First-principles data

LiPdGa2 in Fm-3m, #225 (pressurized to 5 GPa) was studied in DFT-LDA, where its density of states N(E) averaged over approximately EF ± 0.2 eV equals 0.201 states/eV per atom and its average band velocity magnitude at EF equals 11.32 10⁵ m/s.
Within LDA (VWN), AuCuSn2 in P-3m1 (+1.5% uniaxial strain along [0001]) is found to have a density of states N(E) averaged over approximately EF ± 0.2 eV of 0.329 states/eV per atom and an average band velocity magnitude at EF of 11.15 10⁵ m/s.
Within PET-MAD-S 1.6 (machine-learned potential), YSc4N5 in I4/m, #87 ((110) biaxial strain, ε∥ = +2%, ε⊥ = 0) (remark: without LO-TO splitting) is found to have a highest optical phonon frequency at Γ of 551 cm^-1.
A sheet of CdO was studied in DFT (PBEsol) (remark: doubtful: it includes the strain energy of another functional's geometry), where its formation energy from the elements equals -0.69 eV per atom.
CuPt-ordered In2PAs (ε_[0001] = -1%, uniaxial) was studied in PBE+D3(BJ) (remark: doubtful: the gap is so narrow that the bands may be crossed or inverted), where its theoretical energy gap equals 0.02 eV.
Within MACE-MPA-0 (machine-learned potential), delta-MoN in P63mc, #186 (ε_[0001] = +1.5%, uniaxial) (remark: doubtful) is found to have a strain energy per atom of 4.553 meV/atom and an axial stress under uniaxial loading (tensile positive) of 10.12 GPa.
CaCuSnO4 in I4mm, #107 was studied in DFT (PBEsol), where its cell volume per atom equals 11.6 Å³ per atom.
AgNiPBr in R3m, #160 was studied in DFT (PBEsol) (remark: without LO-TO splitting), where its highest optical phonon frequency at Γ equals 426 cm^-1.
Within SevenNet-l3i5 (machine-learned potential), Li3Al2Bi2 in C2/m, #12 (remark: doubtful: it relaxed to a cell whose proportions differ from the given one's by over 8%) is found to have a cell volume per atom of 24.9 Å³ per atom.
3C-SiC in F-43m was studied in PW91, where its orientationally averaged effective hole mass (harmonic average) equals 0.500 m_e. Experiment gives it a hole mass of 0.45 m_e (3C).
Within r2SCAN meta-GGA, HfZrCN in P3m1 (-1.2% uniaxial strain along [1-100]) is found to have a lattice parameter a of 3.180 Å, a lattice constant c of 5.537 Å, a mass per unit volume of 10.05 g cm⁻³, a mean nearest-neighbour distance of 2.278 Å, a shortest C nearest-neighbour distance of 2.271 Å and a longest C bond length in the first coordination shell of 2.303 Å.
Se in P3121, #152 was studied in r2SCAN+D3(BJ), where its cell volume per atom equals 26.6 Å³ per atom. In the lab, it shows a volume of 27.26 Å³/atom (diffraction).
Within DFT (PBEsol), wurtzite GaP in P63mc is found to have a lattice parameter a of 3.830 Å, a lattice constant c of 6.313 Å, a mass per unit volume of 4.171 g cm⁻³ and a mean nearest-neighbour distance of 2.350 Å. When GaP (F-43m) is measured, the density is 4.1297 g/cm³ (single crystal, 300 K). When GaP (P63mc) is measured, a = 3.839, c = 6.34 Å (nanostructure, powder X-ray diffraction).
Within PW91, Fe5Mo3 in Im-3m is found to have a density of states N(E) averaged over approximately EF ± 0.2 eV of 1.122 states/eV per atom, a spin polarisation in the vicinity of the Fermi level of 40.91 % and a maximum local spin moment of 2.413 Bohr magnetons.
Ca2In3As3 in P4mm, #99 was studied in DFT (PBEsol), where its formation energy from the elements equals -0.46 eV per atom.
W4Se5Te3 in P3m1 (-1.5% biaxial strain in the (0001) plane) was studied in PBE+D3(BJ), where its lattice parameter a equals 3.310 Å, its lattice constant c equals 26.46 Å, its mass per unit volume equals 10.01 g cm⁻³, its mean nearest-neighbour distance equals 2.579 Å, its shortest Se nearest-neighbour distance equals 2.533 Å and its longest Se bond length in the first coordination shell equals 2.542 Å.
Sn4SSe3 in Pm, #6 was studied in DFT (PBE), where its theoretical smallest valence-to-conduction band gap at the same k-point equals 0.736 eV. Experiment gives Sn4SSe3 (alloy, Pnma) a band gap of 0.99 eV (77 K).
Within MS2, La2ScAlO6 in I4/m, #87 is found to have a theoretical smallest valence-to-conduction band gap at the same k-point of 3.733 eV.
Within HSE06 hybrid DFT, TiP2S6 in Fdd2, #43 is found to have a theoretical energy gap of 2.42 eV.
ScGa2AlO6 in Cm, #8 was studied in DFT-LDA, where its CBM effective mass equals 0.33 m_e.
HfTaSi in Pnma, #62 was studied in LAK (remark: doubtful: it includes the strain energy of another functional's geometry), where its formation energy from the elements equals -0.70 eV per atom.
Within DFT (PBE), InGaAl2Sb4 in P-4m2, #115 (ε_[110] = -2%, uniaxial) is found to have an average Poisson strain of 0.661 %.
MgIrAs2 in R3m, #160 was studied in r2SCAN meta-GGA, where its density of states N(E) averaged over approximately EF ± 0.2 eV equals 0.494 states/eV per atom and its average band velocity magnitude at EF equals 4.855 10⁵ m/s.
AgIn4AuSn4 in C2, #5 was studied in PET-OMat-S (machine-learned potential), where its cell volume per atom equals 26.1 Å³ per atom.
Within DFT (PBEsol), CdGePAs in R3m, #160 (ε_[0001] = -2%, uniaxial) is found to have a cell volume per atom of 24.0 Å³ per atom.
Within rVV10, SrSnBr4 in P4/nmm, #129 (pressurized to 2 GPa) is found to have an orientationally averaged effective hole mass (harmonic average) of 0.920 m_e.
AlP in P63/mmc, #194 was studied in GFN1-xTB (tight binding), where its cell volume per atom equals 21.0 Å³ per atom.
Within HSE03, SnCl4 in P2/c, #13 is found to have a theoretical energy gap of 3.32 eV.
Within PET-MAD-S 1.6 (machine-learned potential), BaAlS2F in P4/mmm is found to have a bulk modulus K of 82 GPa.
Within DFT-LDA, Sc2Sb2Se3Te3 in Cm (at 4.5 GPa) is found to have a theoretical energy gap of 0.43 eV.
Within DFT (PBE), Mg2Zr3O8 in P63mc, #186 (remark: doubtful) is found to have an orientationally averaged effective hole mass (harmonic average) of 4.174 m_e.
Na6PBi in P-6m2, #187 was studied in PW91, where its cell volume per atom equals 28.0 Å³ per atom.